Calculated properties

When matlockite-type BaBrF in P4/nmm is calculated with PBE0, the formation enthalpy is -3.33 eV atom⁻¹. We ran r2SCANh on tetragonal Na3SbS4 in P-421c and found that its formation enthalpy is -0.96 eV atom⁻¹. We ran r2SCAN+U on VW3O6 in Pc and found that its formation enthalpy is -1.78 eV atom⁻¹. We ran r2SCAN+U on CoZrAs2O6 in I-42d and found that its formation enthalpy is -2.04 eV atom⁻¹. We ran r2SCAN+U on USiO4 in I41/amd and found that its formation enthalpy is -3.41 eV atom⁻¹. In the lab, it shows a formation enthalpy of -1970 kJ/mol (powder, 298 K, oxide melt solution calorimetry). When Mn2Fe2Rh4B in P4/mmm is calculated with DFT (r2SCAN), the formation enthalpy is -0.20 eV atom⁻¹. When Ca2ThBr6 in P3m1 is calculated with r2SCAN+rVV10, the formation enthalpy is -2.05 eV atom⁻¹. When CsAsS2 in C2/c is calculated with DFT (r2SCAN), the formation enthalpy is -0.76 eV atom⁻¹. When Li4Ir2GaPb in I-42d is calculated with DFT-PBE, the formation enthalpy is -0.29 eV atom⁻¹. When LiLuBeAs2 in P3m1 is calculated with DFT (r2SCAN), the formation enthalpy is -0.94 eV atom⁻¹. We ran r2SCAN+rVV10 on HgC2F6 in R-3m and found that its formation enthalpy is -1.47 eV atom⁻¹. When CaTiSiO5 in C2/c is calculated with DFT (r2SCAN), the formation enthalpy is -3.33 eV atom⁻¹. Measurements on CaTiSiO5 (titanite, P21/c) find a formation enthalpy of -2596.7 kJ/mol, or -3.3641 eV/atom (298.15 K). When CsCu2Cl3 in Cmcm is calculated with r2SCAN+rVV10, the formation enthalpy is -1.21 eV atom⁻¹. We ran DFT (r2SCAN) on La2CuZn4 in P4/nmm and found that its formation enthalpy is -0.23 eV atom⁻¹. We ran r2SCAN+rVV10 on Cs2CdI4 in Fd-3m and found that its formation enthalpy is -1.25 eV atom⁻¹. When Zr2V3Ni in P63/mmc is calculated with DFT (r2SCAN), the formation enthalpy is -0.12 eV atom⁻¹. When Rb2Ti6O13 in C2/m is calculated with hybrid DFT (HSE06), the formation enthalpy is -3.05 eV atom⁻¹. When CaSn(OH)6 in R3 is calculated with r2SCAN+rVV10, the formation enthalpy is -1.60 eV atom⁻¹. We ran DFT (r2SCAN) on Li2CdF4 in P21/c and found that its formation enthalpy is -2.81 eV atom⁻¹. When Li2TiAg3 in P4/nmm is calculated with DFT (r2SCAN), the formation enthalpy is -0.07 eV atom⁻¹. When CmTlPb2Po4 in I-4m2 is calculated with DFT (r2SCAN), the formation enthalpy is -0.59 eV atom⁻¹. When Pd2TlSb in P-6m2 is calculated with DFT (LDA), the formation enthalpy is -0.32 eV atom⁻¹. We ran DFT (r2SCAN) on FeSbAs in Pmn21 (no spin) and found that its formation enthalpy is 0.03 eV atom⁻¹. We ran DFT-PBE on Rb7Au5O2 in Immm and found that its formation enthalpy is -0.60 eV atom⁻¹. We ran DFT (r2SCAN) on CaNiAl2H2 in Pmmn (no spin) and found that its formation enthalpy is -0.43 eV atom⁻¹. We ran r2SCAN+rVV10 on RbPO3 in P21/c and found that its formation enthalpy is -2.49 eV atom⁻¹. When RbPO3 (P21/c) is measured, the formation enthalpy is -1237 kJ/mol (298.15 K, National Bureau of Standards evaluation of decomposition pressures). When Mn3Fe3Ge2P in P-62m is calculated with DFT (r2SCAN), the formation enthalpy is -0.31 eV atom⁻¹. We ran r2SCAN+U on KMnSi2O6 in C2/c and found that its formation enthalpy is -2.69 eV atom⁻¹. We ran DFT (r2SCAN) on Y3Cu4Ge4 in Immm and found that its formation enthalpy is -0.69 eV atom⁻¹. We ran DFT (r2SCAN) on PaU2B3N3 in Cmcm and found that its formation enthalpy is -1.26 eV atom⁻¹. When Na2GeN2 in I-42d is calculated with HSEsol, the formation enthalpy is -0.17 eV atom⁻¹. When Ba3CuBeO5 in P21/m is calculated with DFT (r2SCAN), the formation enthalpy is -2.41 eV atom⁻¹.